Relaxed structures from a DFT study of Ba on Ti's site in PbTiO3 (P4mm)

They can include metastable forms and reference structures, such as a clean host or a free molecule. Learned potentials proposed many of the starting structures, and made any amorphous part.

A periodic cell (BaO36Pb12Ti11, charge -2), relaxed in r2SCAN with forces of up to 0.26 eV/Å left:
60
Lattice="7.6846 -3.8423 4.4826 3.8423 7.6846 -4.4826 -3.8423 7.6846 4.4826" pbc="T T T"
O 3.84 5.708 -2.904
Ti 5.757 5.747 -2.454
O 2.009 1.982 -0.655
O 1.987 5.946 -0.742
O 5.772 5.919 -0.684
O 2.06 9.563 -0.672
Pb 7.67 3.847 0.023
Pb 3.835 3.858 0.01
Pb -0.025 11.535 0.04
Pb -0.004 7.653 0.077
Pb 3.839 7.659 0.196
Pb 7.625 7.681 0.211
Pb 3.861 11.507 0.194
O 5.856 9.607 0.298
O 1.919 -0.238 1.305
O -0.272 1.948 1.277
O 1.928 4.119 1.32
O 4.069 1.943 1.399
O 9.547 3.857 1.548
O 7.68 1.905 1.645
O -0.003 5.802 1.642
O 0.011 9.586 1.626
O 5.783 -0.007 1.651
O 5.803 3.874 1.672
O 3.872 5.803 1.707
O 7.635 5.782 1.714
O 1.918 7.689 1.656
O 1.928 11.486 1.663
O 3.798 9.57 1.858
Ti 9.619 1.961 1.984
Ti 9.561 5.763 2.042
O 5.779 7.62 1.971
Ti 5.784 1.94 2.093
Ti 1.918 5.783 2.117
Ti 1.915 9.602 2.146
Ti -1.88 5.714 2.202
Ti 5.753 9.584 2.192
Ti 5.74 5.718 2.253
Ba 1.861 1.932 2.42
O 5.53 -1.768 3.912
O 5.673 1.957 3.873
O -1.759 5.532 3.94
O 1.922 5.591 3.879
O 1.955 9.607 3.892
O 5.724 5.643 4.021
O 5.707 9.57 4.072
Pb 7.666 0.033 4.468
Pb 0.016 7.712 4.508
Pb 3.869 7.706 4.572
Pb 3.813 3.793 4.784
O 5.724 0.035 6.126
O 0.018 5.717 6.109
O 5.749 7.673 6.13
O 5.776 3.822 6.245
O 3.829 5.745 6.258
O 3.899 1.946 6.514
O 1.912 3.884 6.476
Ti 5.779 5.767 6.569
Ti 1.872 5.808 6.657
Pb 3.807 3.842 8.924

A periodic cell (BaO36Pb12Ti11), relaxed in r2SCAN with forces of up to 0.17 eV/Å left:
60
Lattice="7.6846 -3.8423 4.4826 3.8423 7.6846 -4.4826 -3.8423 7.6846 4.4826" pbc="T T T"
O 3.864 5.772 -2.894
Ti 5.816 5.864 -2.641
O 6.084 6.402 -0.894
O 2.04 2.13 -0.682
O 2.011 5.888 -0.731
O 1.946 9.54 -0.604
Pb 3.8 3.802 -0.051
Pb 0.038 3.893 -0.028
Pb -0.013 11.536 0.033
Pb 7.591 3.77 0.056
Pb 3.757 7.579 0.105
Pb -0.009 7.669 0.14
Pb 3.88 11.551 0.127
Pb 7.644 7.545 0.278
O 6.366 9.211 0.273
O 1.904 -0.182 1.016
O 4.077 1.906 1.26
O -0.348 2.088 1.382
O 2.021 4.076 1.358
O 5.8 -0.027 1.537
O 9.514 3.872 1.593
O 7.569 5.741 1.607
O 1.892 7.657 1.596
O 0.055 9.621 1.633
O 7.646 1.898 1.705
O -0.029 5.675 1.674
O 3.916 5.886 1.706
O 3.9 9.475 1.651
O 2.052 11.53 1.684
O 5.763 3.827 1.863
Ti 9.599 1.948 1.99
Ti 1.986 9.632 2.028
Ti 5.716 1.867 2.112
Ti 9.507 5.72 2.104
Ti 1.93 5.759 2.111
O 5.927 7.613 2.178
Ti 5.771 9.541 2.227
Ti -1.921 5.721 2.262
Ba 1.894 1.833 2.414
Ti 5.701 5.693 2.353
O 5.31 -1.574 3.832
O 2.082 9.585 3.777
O 5.314 1.599 3.855
O 1.992 5.602 3.87
O -1.719 5.427 3.982
O 5.72 5.627 4.128
O 5.606 9.658 4.052
Pb 0.076 7.752 4.304
Pb 7.539 11.562 4.359
Pb 3.85 7.724 4.519
Pb 3.844 3.771 4.83
O 0.051 5.793 5.914
O 5.756 7.701 6.094
O 5.436 0.047 6.17
O 5.863 3.825 6.291
O 1.835 3.865 6.317
O 3.818 5.715 6.337
Ti 5.772 5.8 6.538
Ti 1.843 5.835 6.569
O 3.897 2.194 6.803

A periodic cell (BaO36Pb12Ti11, charge -1, atomic moments summing to 0.9 μB), relaxed in r2SCAN with forces of up to 0.26 eV/Å left:
60
Lattice="7.6846 -3.8423 4.4826 3.8423 7.6846 -4.4826 -3.8423 7.6846 4.4826" pbc="T T T"
O 3.854 5.721 -2.911
Ti 5.786 5.789 -2.546
O 5.907 6.091 -0.767
O 2.071 2.05 -0.666
O 2.017 5.932 -0.735
O 2.046 9.546 -0.658
Pb 3.813 3.823 -0.008
Pb 7.616 3.841 0.045
Pb -0.026 11.541 0.031
Pb 3.787 7.61 0.149
Pb -0.012 7.658 0.109
Pb 3.854 11.554 0.145
Pb 7.577 7.59 0.285
O 6.116 9.389 0.293
O 1.912 -0.217 1.182
O -0.307 2 1.286
O 1.967 4.107 1.334
O 4.075 1.933 1.361
O 5.793 -0.009 1.637
O 9.549 3.855 1.553
O -0.008 5.749 1.645
O 1.904 7.678 1.628
O 0.041 9.608 1.613
O 7.672 1.906 1.683
O 5.786 3.865 1.734
O 7.613 5.737 1.701
O 3.888 5.844 1.719
O 2.002 11.499 1.657
O 3.856 9.513 1.755
Ti 9.614 1.955 1.992
Ti 5.764 1.931 2.124
Ti 9.543 5.738 2.059
Ti 1.924 5.778 2.118
O 5.869 7.605 2.073
Ti 1.949 9.612 2.086
Ti -1.9 5.719 2.218
Ti 5.745 9.588 2.232
Ti 5.71 5.711 2.316
Ba 1.858 1.897 2.404
O 2.005 9.599 3.834
O 5.424 -1.734 3.879
O 5.575 1.884 3.901
O -1.715 5.471 3.95
O 1.947 5.611 3.881
O 5.707 5.633 4.086
O 5.676 9.59 4.072
Pb 0.041 7.742 4.433
Pb 7.662 0.061 4.469
Pb 3.846 7.713 4.571
Pb 3.847 3.78 4.806
O 0.036 5.748 6.015
O 5.615 0.037 6.123
O 5.752 7.685 6.117
O 5.831 3.83 6.271
O 3.826 5.726 6.317
O 1.866 3.858 6.389
Ti 1.862 5.819 6.619
Ti 5.784 5.782 6.559
O 3.907 2.07 6.672
Pb 3.761 3.86 8.891

A periodic cell (BaO36Pb12Ti11), relaxed in r2SCAN with forces of up to 0.36 eV/Å left:
60
Lattice="7.6846 -3.8423 4.4826 3.8423 7.6846 -4.4826 -3.8423 7.6846 4.4826" pbc="T T T"
Pb 3.899 7.674 -4.401
O 3.83 5.64 -2.782
Ti 5.741 5.689 -2.321
O 1.916 1.871 -0.634
O 5.791 5.7 -0.551
O 1.929 5.825 -0.634
O 1.962 9.512 -0.584
Pb 7.683 3.78 0.022
Pb 0.073 3.775 0.131
Pb 3.78 3.753 0.132
Pb 3.649 7.496 0.143
Pb 7.88 7.5 0.084
Pb 0.018 7.648 0.071
O -0.176 1.882 1.529
O 1.903 -0.235 1.56
O 4.02 1.908 1.587
O 7.696 1.886 1.622
O 9.579 3.781 1.638
O 1.92 4.003 1.613
O 7.702 5.732 1.582
O 5.826 7.648 1.552
O 1.869 7.654 1.632
O 1.953 11.468 1.608
O 5.79 0 1.678
O 5.798 3.847 1.687
O -0.036 5.765 1.702
O 3.839 5.802 1.712
O -0.015 9.579 1.668
O 3.839 9.412 1.824
Ti 5.774 5.749 2.022
Ti 5.813 1.923 2.143
Ti 9.613 1.891 2.079
Ti 9.596 5.676 2.122
Ti 1.952 9.589 2.109
Ti 1.85 5.769 2.202
Ti 5.754 9.441 2.183
Ba 1.891 1.865 2.883
O 5.697 -1.884 3.782
O -2.002 5.744 3.792
O 5.792 5.792 3.805
O 5.781 1.911 3.925
O 1.935 9.612 3.864
O 1.883 5.742 3.974
O 5.798 9.425 3.972
Pb 4.093 4.024 4.434
Pb -0.33 4.068 4.351
Pb 3.826 7.717 4.518
Pb 7.62 7.642 4.55
Pb -0.084 7.774 4.583
O 1.833 3.205 5.177
O 5.73 -0.031 6.144
O 3.823 1.873 6.13
O 5.746 3.844 6.078
O 0.002 5.662 6.07
O 3.826 5.685 6.064
O 5.713 7.638 6.153
Ti 5.676 1.916 6.497
O 1.911 3.775 6.546
Ti 1.905 5.842 6.5
Ti 5.777 5.759 6.58

A periodic cell (BaO69Pb23Ti22, charge -2), relaxed in r2SCAN:
115
Lattice="-11.5269 3.8423 0 0 -11.5269 4.4826 -3.8423 7.6846 8.9651" pbc="T T T"
Pb -11.527 3.858 0.053
O -9.603 3.58 1.397
O -9.603 -0.009 1.605
O -3.825 -1.95 1.688
O -5.738 0.01 1.688
O -1.951 -0.031 1.703
O -11.544 1.858 1.727
O -7.651 1.872 1.702
O -3.863 1.905 1.692
Ti -9.616 -1.893 2.079
Ti -5.749 -1.902 2.07
Ti -9.597 1.874 2.123
Ti -1.977 1.918 2.13
Ti -1.897 -1.903 2.153
Ti -5.776 1.95 2.158
O -9.587 -5.75 3.836
O -5.616 -5.753 3.804
O -5.737 -1.881 3.843
O -9.609 -1.756 3.819
O -1.964 -5.729 3.876
O -1.901 -1.876 3.925
O -5.782 1.939 3.929
O -1.828 1.902 3.904
O -9.591 2.001 3.902
Pb -7.67 -7.657 4.533
Pb -11.54 -3.822 4.516
Pb -7.667 -3.826 4.504
Pb -3.838 -7.661 4.581
Pb -3.846 -3.83 4.574
Pb -11.543 0.017 4.586
Pb -7.674 0.003 4.569
Pb -3.843 -0.025 4.582
Pb -3.862 3.815 4.582
Pb -11.547 3.825 4.754
Pb -7.718 3.828 4.767
O -9.571 5.738 4.79
O -9.602 -3.56 5.844
O -11.801 -5.741 5.864
O -7.402 -5.731 5.871
O -9.615 0.029 6.14
O -13.454 7.654 6.139
O -5.707 -7.686 6.217
O -1.975 -7.644 6.205
O -3.816 -5.712 6.166
O -5.704 -3.786 6.182
O -1.946 -3.822 6.192
O -3.837 -1.871 6.179
O -11.562 -1.85 6.17
O -7.649 -1.842 6.18
O -5.732 0.009 6.165
O -11.538 1.92 6.232
O -7.687 1.903 6.231
O -3.848 1.929 6.161
O -13.452 3.844 6.216
O -5.752 3.831 6.206
O -11.586 5.76 6.436
O -9.607 7.732 6.435
O -9.602 3.772 6.454
O -7.622 5.756 6.461
Ti -5.702 -5.747 6.626
Ti -9.605 -1.87 6.596
Ti -5.774 -1.926 6.65
Ti -5.754 1.889 6.637
Ti -1.905 -5.775 6.657
Ti -1.955 -1.95 6.666
Ti -9.615 1.89 6.723
Ti -5.744 5.746 6.701
Ti -13.487 5.752 6.697
Ti -9.623 5.758 6.688
Ba -9.61 -5.748 6.922
O -13.474 9.482 8.312
O -5.848 -5.752 8.4
O -13.426 -1.951 8.423
O -9.614 -2.023 8.365
O -5.771 -1.945 8.416
O -13.49 1.882 8.423
O -5.733 1.875 8.389
O -9.617 1.814 8.481
O -5.679 5.738 8.462
O -13.543 5.758 8.456
O -9.595 5.748 8.569
Pb -7.683 -0.026 9.049
Pb -7.7 3.909 9.049
Pb -11.48 7.691 9.044
Pb -3.876 -3.851 9.082
Pb -11.527 -0.025 9.081
Pb -3.855 0.003 9.083
Pb -11.489 3.89 9.063
Pb -3.859 3.861 9.059
Pb -7.711 7.668 9.068
Pb -11.526 -3.869 9.219
Pb -7.711 -3.895 9.238
O -3.844 -5.791 10.625
O -7.703 -1.929 10.629
O -13.457 -0.018 10.648
O -9.602 -0.021 10.631
O -5.776 -0.002 10.633
O -11.522 1.899 10.636
O -7.671 1.896 10.57
O -13.454 3.845 10.645
O -9.605 3.832 10.624
O -11.531 5.761 10.635
O -5.756 -3.861 10.681
O -11.518 -1.935 10.666
O -3.854 -1.935 10.658
O -3.866 1.915 10.651
O -5.788 3.836 10.663
Ti -9.572 1.92 11.025
Ti -13.465 -1.937 11.062
Ti -5.781 -1.908 11.074
Ti -13.438 1.928 11.054
Ti -5.78 1.947 11.079
Ti -9.599 -1.898 11.171
O -5.895 -1.899 12.807
O -9.572 -1.845 12.931

A periodic cell (BaO69Pb23Ti22), relaxed in r2SCAN:
115
Lattice="-11.5269 3.8423 0 0 -11.5269 4.4826 -3.8423 7.6846 8.9651" pbc="T T T"
O -9.595 3.645 1.326
O -7.654 1.926 1.529
O -3.841 -1.931 1.696
O -9.564 0.035 1.686
O -1.967 -0.006 1.743
O -3.896 1.95 1.737
O -5.769 0.043 1.777
O -11.495 1.893 1.912
Ti -5.826 1.983 2.046
Ti -9.6 -1.858 2.14
Ti -5.75 -1.882 2.118
Ti -9.541 1.979 2.093
Ti -1.883 -1.875 2.175
Ti -2.004 1.923 2.174
O -9.656 -5.726 3.835
O -5.583 -5.72 3.819
O -1.963 -5.697 3.896
O -5.722 -1.897 3.889
O -9.6 -1.746 3.885
O -9.217 2.336 3.856
O -6.062 2.253 3.85
O -1.985 -1.821 3.956
O -1.89 1.883 3.953
Pb -7.718 -7.639 4.393
Pb -3.818 -7.658 4.532
Pb -11.54 -7.562 4.522
Pb -7.715 -3.791 4.512
Pb -3.888 -3.862 4.596
Pb -11.546 -3.824 4.57
Pb -3.831 -0.079 4.598
Pb -11.588 -0.019 4.614
Pb -7.695 -0.01 4.596
Pb -3.853 3.838 4.575
Pb -11.586 3.787 4.739
Pb -7.538 3.667 4.756
O -8.995 5.158 4.811
O -7.475 -5.753 5.773
O -9.609 -3.554 5.913
O -5.746 -7.695 5.991
O -11.801 -5.724 5.953
O -9.6 0.069 6.113
O -3.869 5.676 6.14
O -13.419 7.657 6.104
O -1.978 -7.637 6.223
O -3.869 -5.743 6.221
O -1.976 -3.818 6.209
O -3.87 -1.859 6.212
O -11.582 -1.814 6.181
O -7.655 -1.824 6.194
O -5.771 0.047 6.24
O -11.545 1.921 6.234
O -7.704 1.995 6.223
O -3.87 1.999 6.207
O -13.477 3.842 6.188
O -5.87 3.87 6.207
O -11.512 5.732 6.221
O -5.761 -3.833 6.284
Ti -5.808 -5.827 6.553
Ti -9.615 -1.835 6.604
Ti -13.439 5.764 6.62
Ti -1.952 -5.78 6.667
Ti -5.791 -1.957 6.69
Ti -1.969 -1.958 6.677
Ti -5.719 1.875 6.723
Ti -9.566 5.71 6.74
Ti -9.646 1.917 6.803
O -9.697 3.772 6.783
Ti -5.746 5.778 6.811
O -7.604 5.931 6.754
Ba -9.6 -5.743 7.015
O -6.182 -6.151 8.307
O -13.512 9.477 8.316
O -13.431 -1.977 8.44
O -9.623 -1.938 8.377
O -13.501 1.883 8.435
O -13.448 5.787 8.378
O -5.783 -1.961 8.453
O -5.72 1.909 8.468
O -9.678 5.856 8.548
O -9.622 1.699 8.553
O -5.566 5.749 8.565
Pb -11.521 7.665 9.015
Pb -3.828 -3.819 9.094
Pb -11.505 -0.027 9.104
Pb -7.693 -0.042 9.073
Pb -3.825 0.034 9.101
Pb -11.483 3.905 9.085
Pb -7.671 3.897 9.105
Pb -3.808 3.897 9.124
Pb -7.71 7.668 9.076
Pb -7.626 -3.909 9.246
Pb -11.591 -3.775 9.155
O -7.682 -1.991 10.628
O -3.845 -1.928 10.609
O -7.659 1.911 10.594
O -9.607 3.841 10.619
O -9.621 -3.882 10.66
O -5.695 -3.885 10.655
O -11.528 -1.957 10.659
O -9.574 -0.056 10.7
O -13.498 -0.02 10.667
O -5.764 0.003 10.671
O -11.524 1.879 10.692
O -3.837 1.934 10.683
O -13.452 3.872 10.67
O -5.773 3.861 10.701
O -11.528 5.768 10.676
Ti -9.563 1.919 11.039
Ti -9.596 -1.964 11.118
Ti -13.497 -1.932 11.066
Ti -5.76 -1.892 11.062
Ti -13.438 1.961 11.053
Ti -5.763 1.965 11.093
O -5.849 -1.925 12.8
O -9.549 -2.002 12.874

A periodic cell (BaO69Pb23Ti22, charge -1, atomic moments summing to 0.9 μB), relaxed in r2SCAN with forces of up to 0.12 eV/Å left:
115
Lattice="-11.5269 3.8423 0 0 -11.5269 4.4826 -3.8423 7.6846 8.9651" pbc="T T T"
Pb -11.535 3.88 0.05
O -9.61 3.592 1.396
O -9.608 0.008 1.598
O -3.833 -1.939 1.687
O -5.747 0.017 1.674
O -1.958 -0.023 1.696
O -11.547 1.864 1.743
O -7.659 1.882 1.699
O -3.866 1.907 1.68
Ti -9.626 -1.881 2.074
Ti -5.755 -1.893 2.063
Ti -9.605 1.886 2.127
Ti -1.987 1.925 2.129
Ti -5.784 1.952 2.147
Ti -1.901 -1.894 2.155
O -9.606 -5.765 3.821
O -5.609 -5.747 3.8
O -5.747 -1.876 3.838
O -9.624 -1.734 3.814
O -1.977 -5.725 3.861
O -1.907 -1.869 3.929
O -5.78 1.937 3.918
O -1.842 1.907 3.907
O -9.592 2.014 3.908
Pb -7.695 -7.657 4.529
Pb -11.545 -3.814 4.509
Pb -7.654 -3.821 4.495
Pb -3.844 -7.662 4.579
Pb -3.847 -3.83 4.577
Pb -11.549 0.026 4.587
Pb -7.676 0.026 4.571
Pb -3.853 -0.02 4.588
Pb -3.875 3.813 4.579
Pb -11.56 3.838 4.754
Pb -7.746 3.849 4.779
O -9.567 5.696 4.789
O -7.41 -5.736 5.844
O -9.597 -3.55 5.807
O -11.807 -5.724 5.869
O -11.572 -1.86 6.146
O -9.637 0.035 6.128
O -13.451 7.654 6.127
O -5.703 -7.68 6.203
O -1.995 -7.64 6.201
O -3.822 -5.696 6.17
O -5.731 -3.779 6.157
O -1.935 -3.816 6.193
O -3.845 -1.878 6.186
O -7.657 -1.822 6.176
O -5.729 0.016 6.165
O -11.543 1.944 6.228
O -7.692 1.892 6.24
O -3.858 1.944 6.16
O -5.766 3.837 6.211
O -13.469 3.853 6.209
O -11.588 5.752 6.444
O -9.623 7.732 6.417
O -9.585 3.776 6.485
O -7.625 5.777 6.454
Ti -5.713 -5.748 6.612
Ti -9.608 -1.861 6.573
Ti -5.783 -1.921 6.643
Ti -5.764 1.901 6.645
Ti -1.91 -5.776 6.652
Ti -1.959 -1.943 6.664
Ti -9.624 1.897 6.722
Ti -13.498 5.761 6.693
Ti -9.646 5.769 6.691
Ti -5.751 5.752 6.696
Ba -9.608 -5.723 6.917
O -9.637 -2.019 8.343
O -13.505 9.496 8.297
O -5.881 -5.749 8.384
O -13.404 -1.962 8.421
O -5.786 -1.949 8.412
O -13.485 1.896 8.425
O -5.737 1.883 8.4
O -9.636 1.801 8.483
O -13.558 5.776 8.452
O -5.674 5.751 8.457
O -9.592 5.76 8.572
Pb -7.695 -0.024 9.048
Pb -7.71 3.923 9.049
Pb -3.887 -3.844 9.069
Pb -11.523 -0.02 9.076
Pb -3.861 0.021 9.076
Pb -11.498 3.893 9.07
Pb -3.858 3.882 9.063
Pb -11.493 7.691 9.05
Pb -7.708 7.674 9.066
Pb -7.705 -3.89 9.242
Pb -11.538 -3.837 9.205
O -3.854 -5.791 10.602
O -7.713 -1.932 10.624
O -3.859 -1.925 10.637
O -13.47 -0.015 10.631
O -9.603 -0.02 10.629
O -5.788 0.005 10.619
O -11.528 1.904 10.635
O -7.681 1.911 10.558
O -9.617 3.837 10.616
O -13.456 3.855 10.642
O -11.539 5.781 10.623
O -5.754 -3.855 10.656
O -11.522 -1.928 10.659
O -3.871 1.92 10.652
O -5.793 3.849 10.657
Ti -13.479 -1.93 11.044
Ti -13.442 1.933 11.036
Ti -9.575 1.921 11.019
Ti -5.784 -1.897 11.059
Ti -5.788 1.96 11.063
Ti -9.606 -1.898 11.175
O -5.893 -1.896 12.793
O -9.579 -1.842 12.932

A periodic cell (BaO69Pb23Ti22), relaxed in r2SCAN:
115
Lattice="-11.5269 3.8423 0 0 -11.5269 4.4826 -3.8423 7.6846 8.9651" pbc="T T T"
Pb -11.48 3.882 0.143
O -9.603 -0.029 1.618
O -3.873 1.896 1.638
O -9.604 3.651 1.575
O -3.837 -1.961 1.7
O -5.741 -0.007 1.675
O -1.966 -0.033 1.687
O -11.546 1.863 1.706
O -7.654 1.865 1.695
Ti -9.605 -1.915 2.116
Ti -5.759 -1.911 2.12
Ti -1.912 -1.921 2.135
Ti -9.603 1.869 2.143
Ti -5.771 1.925 2.131
Ti -1.978 1.908 2.124
O -9.589 -5.746 3.872
O -5.704 -5.737 3.895
O -1.924 -5.739 3.931
O -5.758 -1.891 3.887
O -1.885 -1.867 3.912
O -9.598 -1.825 3.867
O -9.598 1.895 3.916
O -1.919 1.892 3.903
O -5.772 1.954 3.91
Pb -3.878 -3.819 4.549
Pb -3.851 -7.687 4.566
Pb -7.732 -7.625 4.628
Pb -11.471 -3.884 4.631
Pb -7.736 -3.88 4.63
Pb -11.523 -0.029 4.555
Pb -7.689 -0.048 4.553
Pb -3.854 0.012 4.559
Pb -3.878 3.836 4.587
Pb -11.705 3.699 4.657
Pb -7.522 3.69 4.664
O -11.715 -5.763 6.045
O -7.499 -5.753 6.074
O -3.828 -5.72 6.097
O -1.947 -3.815 6.148
O -9.606 -3.646 6.08
O -9.607 0.035 6.134
O -9.584 3.813 6.109
O -13.423 7.672 6.139
O -5.71 -7.705 6.19
O -1.972 -7.655 6.21
O -5.726 -3.801 6.205
O -11.551 -1.854 6.202
O -3.842 -1.891 6.152
O -7.657 -1.849 6.212
O -5.729 0.01 6.157
O -11.548 1.939 6.175
O -7.653 1.92 6.169
O -3.826 1.92 6.174
O -13.476 3.82 6.157
O -5.734 3.813 6.163
O -11.529 5.643 6.334
O -7.663 5.683 6.269
Ti -5.71 -5.766 6.618
Ti -1.942 -5.743 6.559
Ti -1.967 -1.953 6.639
Ti -5.751 -1.908 6.608
Ti -9.601 1.906 6.588
Ti -5.709 1.876 6.642
Ti -13.414 5.757 6.644
O -9.601 7.651 6.569
Ti -9.605 -1.866 6.653
Ti -9.605 5.62 6.722
Ti -5.788 5.758 6.652
Ba -9.612 -5.767 7.359
O -9.603 1.917 8.345
O -5.722 -5.784 8.4
O -13.492 -1.882 8.35
O -9.611 -1.897 8.423
O -5.741 -1.901 8.388
O -13.481 1.88 8.401
O -5.737 1.87 8.399
O -5.766 5.731 8.406
O -13.486 5.753 8.401
O -13.423 9.528 8.36
O -9.584 5.634 8.505
Pb -11.842 -3.634 8.904
Pb -7.376 -3.684 8.97
Pb -11.523 0.065 9.043
Pb -7.664 0.054 9.049
Pb -3.788 -3.868 9.088
Pb -3.84 0.011 9.089
Pb -3.85 3.841 9.068
Pb -11.519 3.864 9.077
Pb -7.67 3.853 9.084
Pb -11.518 7.688 9.05
Pb -7.678 7.659 9.055
O -9.637 -4.46 9.702
O -11.52 -1.955 10.556
O -7.691 -1.956 10.565
O -9.603 0.034 10.63
O -11.52 1.914 10.645
O -11.526 5.758 10.643
O -3.83 -5.786 10.667
O -5.759 -3.85 10.659
O -3.848 -1.93 10.687
O -13.433 -0.01 10.66
O -5.781 -0.003 10.672
O -7.68 1.91 10.653
O -3.854 1.91 10.665
O -13.451 3.841 10.654
O -9.607 3.836 10.665
O -5.772 3.825 10.679
Ti -9.611 -1.816 11.047
Ti -13.462 -1.915 11.106
Ti -5.755 -1.898 11.117
Ti -13.442 1.932 11.09
Ti -5.761 1.926 11.136
Ti -9.594 1.962 11.114
O -9.595 -1.875 12.793
O -5.856 -1.918 12.856

A periodic cell (BaO36Pb12Ti11), relaxed in r2SCAN with forces of up to 0.19 eV/Å left:
60
Lattice="7.6846 -3.8423 4.4826 3.8423 7.6846 -4.4826 -3.8423 7.6846 4.4826" pbc="T T T"
O 3.854 5.687 -2.893
Ti 5.714 5.683 -2.396
O 2.601 9.935 -0.926
O 2.105 1.908 -0.666
O 2.003 5.963 -0.738
O 5.761 5.866 -0.632
Pb 3.826 3.801 0.031
Pb 7.665 3.84 0.039
Pb 3.763 7.58 0.23
Pb 7.61 7.669 0.154
Pb 3.742 11.493 0.264
O -0.235 1.919 0.95
O 2.031 -0.34 1.344
O 1.868 4.065 1.258
O 4.013 1.972 1.511
O -0.005 5.835 1.481
O 9.589 3.89 1.572
O 0.026 9.597 1.581
O 1.91 11.447 1.559
O 5.714 -0.03 1.732
O 7.683 1.891 1.659
O 5.834 3.911 1.703
O 1.928 7.68 1.721
O 3.813 5.77 1.773
Ti 9.671 5.84 1.826
O 7.667 5.91 1.754
O 5.681 7.707 1.787
Ti 9.628 1.981 1.986
O 3.753 9.683 1.973
Ti 5.755 1.971 2.113
Ti 1.842 5.694 2.087
Ti 5.737 5.763 2.2
Ti 1.889 9.542 2.227
Ti 5.722 9.617 2.224
Ba 1.736 1.868 2.414
O 1.582 5.25 3.816
O -1.548 5.328 3.776
O 5.717 2.071 3.895
O 5.341 -1.722 3.998
O 5.734 5.736 3.971
O 5.699 9.503 4.049
O 1.873 9.62 3.972
Pb 7.729 0.097 4.262
Pb 7.605 3.817 4.489
Pb 7.632 7.644 4.496
Pb 0.042 7.713 4.523
Pb 3.863 7.706 4.637
O 1.608 2.528 4.753
Pb 3.775 3.855 4.77
O 5.787 0.073 5.884
O 0.045 5.488 6.115
O 5.763 7.678 6.143
O 5.774 3.818 6.214
O 3.828 5.794 6.294
O 3.858 1.89 6.354
Ti 5.824 1.846 6.526
Ti 5.797 5.757 6.563
O 2.108 3.908 6.809
Ti 1.864 5.781 6.764
Pb 3.877 3.735 8.802

A periodic cell (BaO36Pb12Ti11), relaxed in r2SCAN with forces of up to 0.13 eV/Å left:
60
Lattice="7.6846 -3.8423 4.4826 3.8423 7.6846 -4.4826 -3.8423 7.6846 4.4826" pbc="T T T"
O 3.834 5.7 -3.053
Ti 5.662 5.838 -2.465
O 2.295 6.166 -0.802
O 2.461 9.252 -0.781
O 2.033 2.002 -0.682
O 5.414 6.179 -0.701
Pb 3.867 3.834 0.037
Pb 7.657 3.827 0.04
Pb 3.701 7.577 0.22
Pb 3.756 11.579 0.248
Pb 7.607 7.622 0.259
O 5.332 8.89 0.278
O -0.211 1.969 1.14
O 1.855 -0.16 1.308
O 1.978 4.202 1.332
O 9.625 3.845 1.408
O 4.031 1.918 1.515
O 1.939 7.712 1.59
O 0.014 9.552 1.61
O 5.805 -0.016 1.705
O 7.712 1.963 1.694
O 5.743 3.884 1.704
O 7.69 5.685 1.744
O -0.018 5.818 1.668
O 3.907 5.976 1.714
O 1.905 11.509 1.728
Ti 9.662 1.996 1.908
Ti 9.661 5.692 1.963
O 3.753 9.567 2.042
Ti 5.772 1.944 2.134
Ti 1.856 5.827 2.165
Ti 5.687 9.535 2.215
Ti 1.893 9.643 2.223
Ti 5.771 5.727 2.321
O 5.995 7.581 2.299
Ba 1.818 2.015 2.495
O 5.545 -1.864 3.865
O 5.716 1.946 3.919
O -1.863 5.573 3.879
O 1.888 5.649 3.925
O 1.866 9.581 3.971
O 5.696 9.602 4.039
O 5.686 5.548 4.092
Pb 7.683 0.06 4.416
Pb 7.62 3.812 4.55
Pb 7.632 7.681 4.462
Pb -0.023 7.768 4.536
Pb 3.816 7.711 4.59
Pb 3.873 3.866 4.755
O 5.757 7.698 6.127
O 5.746 -0.022 6.172
O 5.739 3.81 6.214
O -0.061 5.747 6.164
O 3.815 5.703 6.236
O 3.814 1.924 6.26
O 1.853 3.798 6.259
Ti 5.793 5.781 6.538
Ti 5.752 1.855 6.613
Ti 1.842 5.783 6.608
Pb 3.872 3.886 8.769

A periodic cell (BaO36Pb12Ti11), relaxed in HSE06 with forces of up to 0.16 eV/Å left:
60
Lattice="7.6846 -3.8423 4.4826 3.8423 7.6846 -4.4826 -3.8423 7.6846 4.4826" pbc="T T T"
Pb 3.897 7.674 -4.367
O 3.823 5.648 -2.787
Ti 5.735 5.692 -2.33
O 1.914 1.873 -0.655
O 1.934 5.829 -0.671
O 5.788 5.707 -0.598
O 1.943 9.52 -0.621
Pb 3.522 11.742 -0.089
Pb 7.683 3.774 0.049
Pb 7.861 7.53 0.13
Pb 0.017 7.644 0.097
Pb -0.075 11.487 0.096
Pb 0.061 3.782 0.155
Pb 3.785 3.752 0.154
Pb 3.676 7.517 0.163
O -0.185 1.881 1.535
O 1.911 -0.235 1.566
O 4.03 1.905 1.577
O 7.689 1.88 1.617
O 9.569 3.783 1.631
O 1.922 4.008 1.593
O 7.696 5.741 1.578
O 5.822 7.645 1.583
O 1.881 7.652 1.615
O 1.946 11.467 1.609
O 5.787 -0.011 1.673
O 5.804 3.852 1.673
O -0.042 5.772 1.691
O 3.849 5.806 1.685
O -0.019 9.573 1.668
O 3.835 9.427 1.801
Ti 5.773 5.74 2.043
Ti 5.813 1.923 2.141
Ti 9.609 1.897 2.08
Ti 9.592 5.675 2.123
Ti 1.957 9.585 2.109
Ti 1.846 5.761 2.181
Ti 5.75 9.441 2.189
Ba 1.904 1.886 2.86
O 5.689 -1.866 3.77
O -1.981 5.725 3.791
O 5.786 5.772 3.788
O 1.936 9.599 3.827
O 5.779 1.912 3.883
O 1.883 5.737 3.914
O 5.785 9.429 3.945
Pb 4.094 4.006 4.472
Pb 3.831 7.712 4.547
Pb -0.079 7.763 4.604
O 1.849 3.209 5.201
O 5.732 -0.025 6.133
O 5.741 3.84 6.091
O 0.014 5.651 6.065
O 3.821 5.681 6.065
O 3.834 1.873 6.158
O 5.713 7.632 6.155
Ti 5.68 1.911 6.533
O 1.916 3.768 6.526
Ti 1.9 5.842 6.529
Ti 5.779 5.759 6.597
